Simulation summary

formula  space group  system  method  remark  result  lab value
diamond cubic Si  Fd-3m  -  SevenNet-0 (machine-learned potential)  without LO-TO splitting  highest zone-center phonon frequency 417 cm-1  highest zone-centre phonon = 519.5 cm⁻¹ (diamond, Raman)
hexagonal TiBaO3  No. 194  -  HSE  -  calculated band gap 3.26 eV  TiBaO3 (tetragonal, P4mm): band gap = 3.2 eV
NiPdPtCo  No. 6  -  GGA-PBEsol  -  formation energy -0.02 eV/atom  -
ZrOs2  P63/mmc  +1.2% biaxial strain in the (0001) plane  GGA-PBEsol  -  volume 16.7 Å³/atom  unstrained ZrOs2 (P63/mmc): volume = 16.57 Å³/atom (diffraction)
NbPb2ScO6  No. 25  -1.6% [010] uniaxial strain  r²SCAN  -  hole mass (harmonic mean over directions) 0.580 m_e; energy relative to the unstrained cell 1.920 meV/atom; uniaxial stress, positive in tension -2.634 GPa  -
BaSrGa8  C2/m  +1% uniaxial strain along [100]  PET-MAD-S 1.6 (machine-learned potential)  -  volume 21.7 Å³/atom  -
ZrHfAs4  No. 31  biaxially strained by -3% in the (100) plane  rSCAN  -  density of states within about 0.4 eV of the Fermi level 0.149 states/eV per atom  -
shandite SnInCo3S2  -  -  GW (G0W0 from PBE)  -  calculated band gap 0.52 eV  -
Ag3Pt  Pm-3m  +2.25% biaxial strain in the (001) plane  PW91  -  volume 17.3 Å³/atom  -
SnZrO4  No. 5  -  r²SCAN  -  calculated smallest direct gap 3.316 eV  -
WMoS4  -  sheet, on the lattice of WMoSe4  HSE  -  calculated band gap 1.51 eV  -
HfZrO4  No. 11  -  GGA-PBE  doubtful: it includes the strain energy of another functional's geometry  formation energy -3.48 eV/atom  -
MnBi2Se2Te2  R3m  -2% biaxial strain in the (0001) plane  rev-vdW-DF2  -  volume 28.2 Å³/atom  -
Al4Y4Ge3Si  No. 38  biaxially strained by +3% in the (001) plane  GGA-PBE  -  calculated band gap 0.00 eV  -
RuY3  No. 62  -  GGA-PBEsol  -  volume 25.6 Å³/atom  -
KAlMo2O8  P-3m1  -2.4% biaxial strain in the (0001) plane  PET-OMat-S (machine-learned potential)  -  volume 16.3 Å³/atom  -
NaBr  No. 194  starting from the wurtzite structure  r²SCAN  -  volume 31.7 Å³/atom  NaBr (Fm-3m): volume = 26.64 Å³/atom (diffraction)
Ir3TaO8  No. 65  -2.25% [001] uniaxial strain  GGA-PBE  -  volume 11.3 Å³/atom  -
W2TiTa  No. 47  -  r²SCAN  -  volume 16.5 Å³/atom  -
In3GaZn2O8  No. 166  -  GGA-PBEsol  -  volume 12.2 Å³/atom  -
InP  -  -1% [110] uniaxial strain  GFN1-xTB (tight binding)  -  volume 26.6 Å³/atom  unstrained InP (F-43m): volume = 25.41 Å³/atom (diffraction)
Sc3Zr2Co  P63/mmc  -  GGA-PBE  -  net magnetic moment 0.00 μB/atom  -
SrBi2O4  -  sheet, -0.75% biaxial strain in its plane  GGA-PBE  -  electron affinity 1.94 eV  -
CoSrAsO2  No. 123  -  GGA-PBEsol  -  volume 14.6 Å³/atom  -
Bi3Al2In  No. 156  -  GGA-PBE  -  shear modulus (Hill average) 18.49 GPa; Young's modulus (Hill average) 47.40 GPa; elastic constant C11 62.77 GPa; elastic constant C12 24.29 GPa; elastic constant C13 20.69 GPa; elastic constant C33 68.57 GPa  -
Pd3PtGe4  No. 6  biaxially strained by -1% in the (001) plane  MACE-MPA-0 (machine-learned potential)  -  volume 16.4 Å³/atom  -
GaAl2AsSb2  Imm2  at 3 GPa  r²SCAN  -  lowest optical phonon at the zone centre (negative if imaginary) 65.32 cm⁻¹  -
Ag2Mg  No. 63  -  GGA-PBEsol  -  volume 17.2 Å³/atom  -
ZrHfSe2Te2  No. 6  under uniaxial strain of +2% in the [010] direction, other dimensions fixed  PBE+D3(BJ)  -  mean distance to the nearest neighbour 2.737 Å; shortest distance from Zr to its first shell of neighbours 2.679 Å; longest distance from Zr to its first shell of neighbours 2.912 Å  -
VCr4CuS8  No. 216  -  GGA-PBE  not the ground state  calculated band gap 0.39 eV  -
Hf3SnO8  P-43m  at 5 GPa  LDA  -  lattice constant a 5.002 Å; density 10.38 g/cm³; mean distance to the nearest neighbour 2.032 Å; shortest distance from O to its first shell of neighbours 1.961 Å; longest distance from O to its first shell of neighbours 2.083 Å; change in volume -1.856 %  -
WK2Cl6  No. 225  under biaxial strain of +1% in the (001) plane, other dimensions fixed  GGA-PBE  -  density of states within about 0.2 eV of the Fermi level 1.268 states/eV per atom; energy relative to the unstrained cell 0.319 meV/atom; mean in-plane stress, positive in tension 0.267 GPa  -